Simulation summary

VAu2 in Cmcm, under uniaxial strain of -1.5% in the [100] direction
functional: PBEsol+DMFT
calculated band gap: 0.00 eV

Zn3Ga3Si2TaO14 in P321
functional: PBEsol
atomic volume: 11.0 A^3/atom

Ru3WGe4 in R3
functional: PBEsol
DOS within ~0.2 eV of EF: 0.697 states/eV per atom

LuAl2 in P6/mmm
functional: LDA
DOS within ~0.2 eV of EF: 0.375 states/eV per atom
Fermi velocity averaged over the Fermi surface: 6.196 10⁵ m/s

PtNi6AgAl8 in Cmmm
functional: WC
calculated band gap: 0.00 eV

ordered Mg0.5Cd0.5S0.5Te0.5 in Amm2
functional: PBEsol
atomic volume: 23.4 A^3/atom

Co2Pb3 in P-3m1
functional: r2SCAN+rVV10
total magnetic moment per atom: 0.53 μB per atom

La2Ir4GaSi3 in P-4m2
functional: LDA
E_f: -0.99 eV atom⁻¹

YSi2 in P6/mmm, sheared by +3.38% between the [1-100] and [11-20] axes
functional: rSCAN
DOS within ~0.2 eV of EF: 0.538 states/eV per atom
Fermi velocity averaged over the Fermi surface: 7.285 10⁵ m/s

TaPd2Au in I4/mmm, in the TaPd2Cu lattice
functional: PBEsol+DMFT
maximum dynamically screened moment of a d shell in the paramagnetic state: 0.022 μB
max. d-shell μ_inst: 0.776 μB
quasiparticle mass renormalisation: 1.009

FeAlSn in I4mm
functional: LDA+SOC
total magnetic moment per atom: 0.32 μB per atom

ordered MgPbP1.5As0.5 in C2
functional: HSE06
calculated min. direct gap: 0.917 eV
arithmetic mean of the Voigt and Reuss shear moduli: 25.01 GPa
Hill Young's modulus EH: 64.90 GPa
Poisson's ratio νH in the Hill approximation: 0.297
longitudinal sound speed in the polycrystalline material: 4.225 km s⁻¹
transverse wave speed cT in a polycrystalline solid: 2.269 km s⁻¹

RbHgTlCl6 in P312
functional: BLYP
atomic volume: 36.7 A^3/atom

C12H12Cl4N2Ni in P-1
functional: HSE06+D3(BJ)
calculated band gap: 2.30 eV

PdWS2Se2 in C2/m
functional: PBEsol+DMFT
maximum dynamically screened moment of a d shell in the paramagnetic state: 0.054 μB
max. d-shell μ_inst: 0.935 μB
quasiparticle mass renormalisation: 1.020

Li7TaO6 in R3, (10-10) plane strained biaxially by -0.5%
functional: HSE06
calculated band gap: 6.14 eV

TaS2 in Pa-3
functional: rVV10
DOS within ~0.4 eV of EF: 0.949 states/eV per atom
E − E(P42/mnm): 244.7 meV per atom

Bi2O2Te in I4/mmm
functional: r2SCAN
a: 3.992 Å
c: 12.79 Å
calculated density: 9.408 g/cm3
avg. NN distance rNN: 2.564 Å
distance from oxygen to the closest atom in its first coordination shell: 2.345 Å
longest O bond length in the first coordination shell: 2.345 Å
observed: a = 3.98, c = 12.7 Å (tetragonal layered)

AsS2 in C2
functional: r2SCAN0
calculated min. direct gap: 4.001 eV

La2TiZnAs2O2 in P-4m2, +1.5% uniaxial strain along [100], other dimensions held
functional: HSE06
DOS within ~0.2 eV of EF: 0.354 states/eV per atom
E(ε) − E(0): 2.059 meV per atom
uniaxial stress (tension positive): 2.318 GPa

L10 FeNi, under uniaxial strain of -2.4% in the [001] direction
functional: PBEsol
mean transverse strain ε_trans: 0.939 %

Cd3MgS2Te2 in Pmm2
functional: PET-MAD-S 1.6 (machine-learned potential)
atomic volume: 29.4 A^3/atom

Sc2FeZn4Ge2 in I4/mmm
functional: GAM
total magnetic moment per atom: 0.24 μB per atom

CuNbN2 in R-3m
functional: TM
atomic volume: 12.3 A^3/atom